Calculated properties

| compound | symmetry | system | method | average volume per atom [Å3/atom] | lab value |
|---|---|---|---|---|---|
| 2H-CuInO2 | P63/mmc | +3.6% biaxial strain in the (0001) plane | revPBE+D3(BJ) | 14.6 | unstrained CuInO2 (R-3m): volume 13.60 Å³/atom (diffraction) |